Calculated properties

According to PBEsol, VNiSi [F-43m] has a lowest optical phonon frequency at Γ (imaginary shown as negative) of 281.3 cm^-1.

At the MACE-MPA-0 (machine-learned potential) level, Ta2HfNbCo6Ge2 [P3m1] shows a lowest optical phonon frequency at Γ (imaginary shown as negative) of 62.62 cm^-1.

According to MACE-MPA-0+D3(BJ) (machine-learned potential), rhombohedral ordered In₀.₅Ga₀.₅S [R3m] has a lowest optical phonon frequency at Γ (imaginary shown as negative) of 65.59 cm^-1.

At the r²SCAN+rVV10 level, cubic CaF₂ [Fm3̄m] shows a lowest optical phonon frequency at Γ (imaginary shown as negative) of 272.4 cm^-1.

According to PBE, cubic ScBaLiTeO₆ [F4̄3m] has a lowest optical phonon frequency at Γ (imaginary shown as negative) of -301.7 cm^-1.

At the MACE-MPA-0 (machine-learned potential) level, tetragonal TiSnPb₂O₆ [P4mm] shows a lowest optical phonon frequency at Γ (imaginary shown as negative) of 26.05 cm^-1.

At the MACE-MPA-0 (machine-learned potential) level, cubic CsI [Fm3̄m] (biaxially strained by +3% in the (001) plane, cell otherwise fixed) shows a lowest optical phonon frequency at Γ (imaginary shown as negative) of 50.45 cm^-1.

At the MACE-MPA-0 (machine-learned potential) level, trigonal ScGaO₃ [P3m1] shows a lowest optical phonon frequency at Γ (imaginary shown as negative) of 77.11 cm^-1.

At the SevenNet-l3i5+D3(BJ) (machine-learned potential) level, orthorhombic AlIn₂N₃ [Imm2] (-3.6% uniaxial strain parallel to [001]) shows a lowest optical phonon frequency at Γ (imaginary shown as negative) of 111.8 cm^-1.

According to PET-OMAD-S (machine-learned potential), trigonal ordered In₀.₅Al₀.₅N [P3m1] has a lowest optical phonon frequency at Γ (imaginary shown as negative) of 136.8 cm^-1.

According to PBEsol, BaTiO3 [Pm-3m] (on the lattice of SrTiO3) has a lowest optical phonon frequency at Γ (imaginary shown as negative) of 101.0 cm^-1 and a relative permittivity εr (electronic contribution, averaged over directions) of 6.701. Measurements on unstrained BaTiO3 (tetragonal perovskite, P4mm) find an electronic permittivity of 5.3 (single crystal, ellipsometry).

According to MACE-MPA-0 (machine-learned potential), cubic PbCsF₃ (+0.75% equibiaxial strain in (001)) has a lowest optical phonon frequency at Γ (imaginary shown as negative) of -33.29 cm^-1.

According to PBE, Ge5Si3 [P3m1] (+1.5% biaxial strain in the (0001) plane, other dimensions held) has a lowest optical phonon frequency at Γ (imaginary shown as negative) of 56.41 cm^-1.

At the rev-vdW-DF2 level, cubic ZrO₂ shows a lowest optical phonon frequency at Γ (imaginary shown as negative) of 240.1 cm^-1.

According to PET-MAD-S 1.6 (machine-learned potential), a two-dimensional crystal of ordered Hf₀.₄Zr₀.₆S₂ (biaxial strain ε∥ = +2.4%) has a lowest optical phonon frequency at Γ (imaginary shown as negative) of 30.24 cm^-1.

At the SevenNet-l3i5 (machine-learned potential) level, trigonal Zn₆S₅Te [P3m1] shows a lowest optical phonon frequency at Γ (imaginary shown as negative) of 26.06 cm^-1.

At the PET-MAD-S 1.6+D3(BJ) (machine-learned potential) level, trigonal Te shows a lowest optical phonon frequency at Γ (imaginary shown as negative) of 86.62 cm^-1.

According to PET-OMAD-S+D3(BJ) (machine-learned potential), theta-Al₂O₃ has a lowest optical phonon frequency at Γ (imaginary shown as negative) of 194.3 cm^-1.

According to PW91, trigonal Co₂Mn [P3̄m1] (P = 7.5 GPa) has a lowest optical phonon frequency at Γ (imaginary shown as negative) of 134.3 cm^-1.

According to PET-OMat-S (machine-learned potential), hexagonal Ta₃Mn₃YGe₆ [P6mm] has a lowest optical phonon frequency at Γ (imaginary shown as negative) of 77.18 cm^-1.

According to PBE, trigonal ordered Sn₀.₂₅Si₀.₇₅ [P3m1] (P = 3 GPa) has a lowest optical phonon frequency at Γ (imaginary shown as negative) of 60.99 cm^-1.

According to MACE-MPA-0 (machine-learned potential), tetragonal TaBiPb₂O₆ [P4/mmm] has a lowest optical phonon frequency at Γ (imaginary shown as negative) of -248.2 cm^-1.

According to LDA, CuPt-ordered Ga2PAs [R3m] has a lowest optical phonon frequency at Γ (imaginary shown as negative) of 68.48 cm^-1.

According to optB88-vdW, zinc blende GaAs [F4̄3m] (biaxially strained by +3% in the (001) plane, cell otherwise fixed) has a lowest optical phonon frequency at Γ (imaginary shown as negative) of 233.2 cm^-1.